With r2SCAN meta-GGA, we obtain for hexagonal vanadium molybdenum nitride VMoN2 (space group P-6m2) (biaxially strained by -0.5% in the (0001) plane) an atomic volume of 9.3 Å³ per atom.
With PET-OMat-S (machine-learned potential), we obtain for monoclinic titanium tungsten tantalum carbide TiWTaC3 (space group C2/m) an atomic volume of 10.6 Å³ per atom.
With PET-OMAD-S (machine-learned potential), we obtain for CsSnBrI2 perovskite (space group P4/mmm) (-1.5% biaxial strain in the (001) plane) an atomic volume of 42.0 Å³ per atom.
With MACE-MPA-0 (machine-learned potential), we obtain for monoclinic In2GeSiO7 (space group Cm) (biaxially strained by -1% in the (001) plane) an atomic volume of 12.8 Å³ per atom.
With optB88-vdW, we obtain for orthorhombic lutetium aluminum hafnium oxide LuAlHfO5 (space group Amm2) (pressurized to 2 GPa) an atomic volume of 13.2 Å³ per atom.
Calculations on TiTaNb2Ir8 (space group R3m) with PET-OMat-S (machine-learned potential) yield an atomic volume of 16.3 Å³ per atom.
Calculations on orthorhombic Y-Ta-Pt compound YTaPt2 (space group Amm2) with DFT (PBEsol) yield an atomic volume of 18.7 Å³ per atom.
With DFT (PBEsol), we obtain for zincblende beryllium monosulfide an atomic volume of 14.2 Å³ per atom.
With optB88-vdW, we obtain for IrSn2 (space group Fm-3m) (at 4 GPa) an atomic volume of 21.6 Å³ per atom. When IrSn2 (Fm-3m) at ambient pressure is measured, the volume is 21.22 Å³/atom (diffraction).
With rev-vdW-DF2, we obtain for CrPC (space group R-3m) (at 1 GPa) an atomic volume of 10.7 Å³ per atom.
Calculations on rhombohedral potassium hexafluoroarsenate(V) (space group R-3) with DFT (PBEsol) yield an atomic volume of 16.5 Å³ per atom. In experiments on KAsF6 (R-3m), the volume is 14.11 Å³/atom (diffraction).
With PBE+D3(BJ), we obtain for tetragonal cadmium tin zinc oxide CdSn2ZnO4 (space group P4mm) (pressurized to 1.5 GPa) an atomic volume of 15.5 Å³ per atom.